Simulation summary

compound & space group & system & method & remark & result & measured \\
\hline
ZrSi$_2$O$_6$ & C2/c & - & PBEsol & doubtful & electron band mass 3.92 m₀ & - \\
LaNiAuSn2 & Cmme & Bi substituting for Sn (5-fold site), 1 in 12 & HSE06 & - & electronic density of states near the Fermi level (within about 0.4 eV) 0.313 states/eV per atom & - \\
PdNi$_2$P (palladium nickel phosphide) & Cmcm & (001) surface plane, t$_{film}$ = 6.5 Å & r2SCAN+rVV10 & - & E$_{vac}$ − E$_F$ 4.06 eV & - \\
K2CdSiTe4 & I-42m & - & PET-OMAD-S (machine-learned potential) & without LO-TO splitting & highest-frequency Γ mode without LO–TO splitting 334 cm⁻¹ & - \\
Nb8Pd & I4/mmm & neutral Nb vacancy (14-fold site), 27-atom cell, Pd-rich & PBEsol & - & E$_{form}$ 3.16 eV & - \\
scandium(III) sulfide & Fddd & Ru replacing Sc (site 2 of 2), on 1 of 16 sublattice sites & PBEsol & - & calculated largest eigenvalue gap in the neighborhood of the Fermi level 0.547 eV; calculated HOMO-LUMO gap 0.000 eV & undoped Sc2S3 (Fddd): band gap = 2.8 eV \\
LaIrCoO$_6$ (lanthanum iridium cobalt oxide) & P312 & (11-20) surface plane, t$_{film}$ = 7.6 Å & r2SCAN+rVV10 & doubtful: the run may have ended in a false, metastable or unconverged electronic or spin state & calculated band gap E$_g$ 0.00 eV & - \\
Nb$_2$TiSe$_6$ (niobium titanium selenide) & C2/m & 2D sheet, 1 ML & MS-PBEl & - & calculated band gap E$_g$ 0.00 eV & - \\
Cd$_6$S$_2$Se$_3$Te & P3m1 & neutral Se self-interstitial, 48-atom cell, chemical potentials of the pure elements & r2SCAN & - & E$_{form}$ 1.52 eV & - \\
SnZnSe$_2$ (tin zinc selenide) & P6$_3$mc & 2D sheet, 1 ML & r2SCAN+D3(BJ) & doubtful & electron affinity (EA) 4.90 eV & - \\
Hf$_2$PtS$_3$Se$_3$ & - & 2D sheet & optB86b-vdW & - & ionization potential 5.79 eV & - \\
CaAg2Ga2 & P4/nmm & - & r2SCAN+SOC & - & electronic density of states near the Fermi level (within about 0.4 eV) 0.417 states/eV per atom & - \\
CdGaAsS & R3m & Br replacing S, on 1 of 13 sublattice sites & PBEsol & - & calculated largest eigenvalue gap in the neighborhood of the Fermi level 0.437 eV; calculated HOMO-LUMO gap 0.000 eV & - \\
PtNi$_5$Al$_6$ intermetallic & Cmmm & neutral vacant Ni site (site 2 of 3), 36-atom host supercell & r2SCAN & - & electronic density of states near the Fermi level (within about 0.4 eV) 0.403 states/eV per atom & - \\
InCdTiCl$_6$ (indium cadmium titanium chloride) & P312 & - & PET-OMat-S (machine-learned potential) & - & lowest optical-branch frequency at the BZ center (negative for an imaginary mode) 30.12 cm⁻¹ & - \\
Ba4GeTeBr2 & P2/m & - & SevenNet-l3i5 (machine-learned potential) & - & θ$_D$^el 145.9 K & - \\
SrAgCuGe$_2$ (strontium silver copper germanide) & I-4m2 & neutral vacant Sr site, 25-atom cell, chemical potentials of the pure elements & PBEsol & - & E$_{form}$ 3.82 eV & - \\
SrSiAs$_2$ & - & slab cut parallel to the (110) plane, thickness ≈ 10 Å, indices referred to the ordered cell & HSE06 & - & calculated minimum vertical band gap 1.903 eV & - \\
HfTiNbN$_3$ (hafnium titanium niobium nitride) & P3m1 & (11-20) surface plane, t$_{film}$ = 7.7 Å & HSE06 & - & E$_{vac}$ − E$_F$ 3.05 eV & - \\
Ni9Zn2Sb & P4/mmm & neutral Zn vacancy, 48-atom cell & r2SCAN & - & electronic density of states near the Fermi level (within about 0.4 eV) 0.788 states/eV per atom; electron spin polarization in an energy window around E$_F$ -49.27 %; cell spin magnetic moment 12.97 μB; maximum local spin moment 0.629 μB & - \\
YScCu$_2$Ga$_2$ intermetallic & P-3m1 & Ta replacing Sc, on 1 of 6 sublattice sites & r2SCAN & - & lattice parameter a 4.245 Å; lattice constant c 6.777 Å; mean distance between the dopant and its 12 nearest neighbours 2.805 Å; relative change in volume per atom -0.889 % & - \\
ordered CuIn$_{0.5}$Al$_{0.5}$Te$_2$ (100) surface & I-4 & t$_{film}$ = 6.1 Å & PBEsol & - & electron affinity (EA) 3.91 eV & - \\
ordered Hf$_{0.5}$Zr$_{0.5}$Ta$_{0.75}$Nb$_{0.25}$Sn & C2 & - & r2SCAN & - & electronic density of states near the Fermi level (within about 0.4 eV) 0.510 states/eV per atom & - \\
Mg$_2$ZrRh intermetallic & F-43m & neutral vacant Rh site, 32-atom cell, chemical potentials of the pure elements & PBEsol & - & E$_{form}$ 3.01 eV & - \\
trimanganese silicide & R-3m & - & PBEsol & - & cell volume per atom 11.1 Å³ per atom & Mn3Si (Fm-3m): volume = 11.71 Å³/atom (diffraction) \\
Y$_4$SnTe$_4$ (yttrium tin telluride) & C2/m & - & v2-sregTM & - & electronic density of states near the Fermi level (within about 0.4 eV) 0.135 states/eV per atom & - \\
Ba$_2$CaTaO$_6$ (barium calcium tantalum oxide) & C2/m & (010) surface plane, t$_{film}$ = 5.9 Å & HISS & - & electronic density of states near the Fermi level (within about 0.2 eV) 0.620 states/eV per atom & - \\
VRh$_2$Pt intermetallic & Ama2 & - & r2SCAN+SOC & - & electronic density of states near the Fermi level (within about 0.4 eV) 0.796 states/eV per atom & - \\
stishovite (silica) & P4$_2$/mnm & Se replacing Si, on 1 of 8 sublattice sites & HSE03 & - & calculated largest eigenvalue gap in the neighborhood of the Fermi level 3.973 eV; calculated HOMO-LUMO gap 3.973 eV & undoped SiO2 (P42/mnm): optical gap = 8.75 eV (single crystal, 290 K, optical absorption threshold) \\
CuCr2O4 & I41/amd & Ag substituting for Cu, 1 in 4 & optPBE-vdW & doubtful: it includes the strain energy of another functional's geometry & energy of substitution 1.11 eV & - \\
HgBiAs (mercury bismuth arsenide) & - & slab cut parallel to the (11-20) plane, around 8 Å in thickness & PBEsol & - & ionization potential 4.45 eV & - \\
Cu8In & I4/mmm & (100) surface, 11.6 Å film & HSE06 & - & calculated band gap E$_g$ 0.00 eV & - \\